ZnIn6SiAs2Se9 [P3m1] by r2SCAN+rVV10 -> net moment 0.00 μB/atom
KLaTe2 [R-3m] by r2SCAN+rVV10 -> volume 38.4 Å³/atom; vs experimental value: volume 38.36 Å³/atom (diffraction)